{"formula": "CaAgIn", "sg": "I4/mmm", "xc": "DFT (PBEsol)", "resistivity ρ at 300 K [μΩ-cm]": 16}
{"formula": "lanthanum trialuminide", "sg": "Pm3̄m", "xc": "DFT (PBEsol)", "resistivity ρ at 300 K [μΩ-cm]": 16}
{"formula": "IrRhRuW", "sg": "Pmmm", "xc": "DFT (r2SCAN)", "resistivity ρ at 300 K [μΩ-cm]": 10}
{"formula": "CdHf", "sg": "P4/nmm", "xc": "DFT (PBEsol)", "resistivity ρ at 300 K [μΩ-cm]": 21}
{"formula": "CuMgZr", "sg": "P4/nmm", "xc": "DFT (PBEsol)", "resistivity ρ at 300 K [μΩ-cm]": 18}
{"formula": "Ni₆TaZn", "sg": "P6̄m2", "xc": "DFT (PBEsol)", "resistivity ρ at 300 K [μΩ-cm]": 24}
{"formula": "CRuTiW", "sg": "P6̄m2", "xc": "DFT (r2SCAN)", "resistivity ρ at 300 K [μΩ-cm]": 36}
{"formula": "CoO₂Pt delafossite", "case": "strained +4.5% in shear between [11̄00] and [112̄0]", "lab value": "unstrained CoO2Pt (delafossite, R-3m): resistivity 2.1 μΩ cm (single crystal, in the basal plane, 295 K, four-probe a.c. transport)", "xc": "DFT (r2SCAN)", "resistivity ρ at 300 K [μΩ-cm]": 4}
{"formula": "AuIrSn₄", "sg": "P4/mmm", "xc": "DFT (PBEsol)", "resistivity ρ at 300 K [μΩ-cm]": 20}
{"formula": "Y2HfN3", "sg": "I4/mmm", "xc": "DFT (r2SCAN)", "resistivity ρ at 300 K [μΩ-cm]": 18}
{"formula": "molybdenum mononitride", "sg": "P6₃/mmc", "xc": "DFT (r2SCAN)", "resistivity ρ at 300 K [μΩ-cm]": 18}
{"formula": "Mg₂Rh", "sg": "I4/mcm", "xc": "DFT (PBEsol)", "resistivity ρ at 300 K [μΩ-cm]": 6}
{"formula": "Al₅Cu", "sg": "P3̄m1", "case": "lattice parameters set to AgAl₅ values", "xc": "DFT (r2SCAN)", "resistivity ρ at 300 K [μΩ-cm]": 7}
{"formula": "Ga₃Hf₂Zn", "sg": "R3̄m", "xc": "DFT (r2SCAN)", "resistivity ρ at 300 K [μΩ-cm]": 20}
{"formula": "palladium", "sg": "Fm3̄m", "case": "ε = +3.6% along [110], all other strain components zero", "lab value": "unstrained Pd (Fm-3m): resistivity 11 μΩ cm (bulk)", "xc": "DFT (PBEsol)", "resistivity ρ at 300 K [μΩ-cm]": 9}
{"formula": "Zr3MoW2Si3", "sg": "Amm2", "xc": "DFT (r2SCAN)", "remark": "doubtful", "resistivity ρ at 300 K [μΩ-cm]": 143}